First-principles data

Formula; Symmetry; Method; Remark; ΔE_f [eV atom⁻¹]; experiment
ordered CsKTe0.5Se0.5; #74; PET-OMat-S (machine-learned potential); -; -1.06; -
Mg2PtSn; #194; r2SCAN+SOC; -; -0.59; -
beta-quartz GeO2; -; PBEsol; -; -1.63; GeO2 (phase not stated): formation enthalpy -554.8 kJ/mol (298 K)
ordered Hf0.5Ti0.5Ag5; #139; optB88-vdW; doubtful: it includes the strain energy of another functional's geometry; 0.03; -
Ba2F5; #72; r2SCAN+SOC; -; -3.54; -
MnSnPb; #46; r²SCAN; doubtful: it includes the strain energy of another functional's geometry; 0.14; -
La5NS4; #166; SevenNet-0 (machine-learned potential); -; -1.99; -
TaW4Mo; #164; PET-OMAD-S (machine-learned potential); -; -0.06; -
Co5Cu2; #166; LDA; doubtful: it includes the strain energy of another functional's geometry; 0.10; -
Ti3VIn2; #38; PET-OMat-S (machine-learned potential); -; -0.08; -
ordered Cd0.5Hg0.5VO3; #1; HSE06+D3(BJ); -; -1.83; -
In6GaAs2PSb4; #8; r²SCAN; -; -0.27; -
Y3Cu3AlIn2; #38; PBEsol; -; -0.49; -
Pb6SSe3Te2; #12; r2SCAN+SOC; doubtful: it includes the strain energy of another functional's geometry; -0.50; -
Pt2Ni3Si2; #12; PBEsol; -; -0.58; -
Ta2Mo; I4/mmm; HSE06; doubtful: it includes the strain energy of another functional's geometry; -0.18; -
In12Se3S; R-3m; PET-OMat-S (machine-learned potential); -; -0.20; -
Ta3Pd2; #139; r2SCAN-L; doubtful: it includes the strain energy of another functional's geometry; -0.27; -
MgScPd5Pt; #24; r²SCAN; -; -0.71; -
Pt6Ni5Zn; Immm; r²SCAN; doubtful; -0.21; -
Hf3Fe2In; #123; optB86b-vdW; doubtful: it includes the strain energy of another functional's geometry; -0.30; -
ordered In0.5Ga0.25Al0.25Te; #5; WC; doubtful: it includes the strain energy of another functional's geometry; -0.24; -
ordered Cs0.5KNa0.5AuAs; #6; LDA; doubtful: it includes the strain energy of another functional's geometry; -0.45; -
Sr2PdAg3Sb4; P-4m2; r²SCAN; -; -0.54; -
CdTiTeO6; P312; HSE06; -; -1.78; -
Cu8GaSi2; Immm; LDA; doubtful: it includes the strain energy of another functional's geometry; -0.03; -
Ag2CdSnTeS2Se; Cm; LDA; -; -0.28; -
Ba3Se2Po; #164; r2SCAN+SOC; doubtful: it includes the strain energy of another functional's geometry; -2.16; -
Sc3Au2Al3Zn; Cm; r²SCAN; -; -0.68; -
Mg3N2; #194; PBEsol; -; -0.75; Mg3N2 (Ia-3): formation enthalpy -462 kJ/mol (298 K, Kubaschewski thermochemical tables)
ordered Mg0.5Zn0.5Te; #33; LDA; doubtful: it includes the strain energy of another functional's geometry; -0.59; -
TaNiGe; #62; N12; doubtful: it includes the strain energy of another functional's geometry; -0.60; -